Ga2Zn2Sc (100) (I4/mmm, tetragonal), 7.8 Å slab by WC (remark: doubtful: it includes the strain energy of another functional's geometry) → surface energy γ 1.38 J m-2
MgZn3O4 (Cmcm), Cu substituting for Mg, 1 in 4 by HISS → calculated widest DOS gap near the Fermi level E_F 3.829 eV, calculated gap between the highest occupied and lowest unoccupied levels 3.829 eV, total magnetic moment per cell 1 Bohr magnetons, largest on-site spin moment 0.811 Bohr magnetons [measured: Mg0.25Zn0.75O (alloy, wurtzite, P63mc): band gap 3.8 eV (film, 300 K, optical absorption)]
RbBr (rubidium bromide) (R3m, rhombohedral) by r2SCAN → volume per atom 41.5 Å³/atom [measured: RbBr (Fm-3m): volume 40.65 Å³/atom (diffraction)]
Pt2YCa (110) (Fm-3m, cubic), 4.9 Å slab by HSE06 → workfunction 2.79 eV
ordered Cs0.6Rb0.4I (100) (C2/m, monoclinic), 22.9 Å slab by LDA → valence band maximum below the vacuum level 4.94 eV
Hf4SnSe9Te (Cm) by MACE-MPA-0 (machine-learned potential) (remark: doubtful: it includes the strain energy of another functional's geometry) → E_f -1.08 eV atom⁻¹
Al2InAs3 (Cmc21, orthorhombic), neutral vacancy on the Al sublattice, 36 atoms per supercell by r2SCAN (remark: doubtful: the moment doesn't fit the electron count, so bands are partly filled on this k-mesh) → total magnetic moment per cell 1.222 Bohr magnetons, largest on-site spin moment 0.340 Bohr magnetons
Rb2SiH5F (I4mm, tetragonal) by PBEsol → volume per atom 14.8 Å³/atom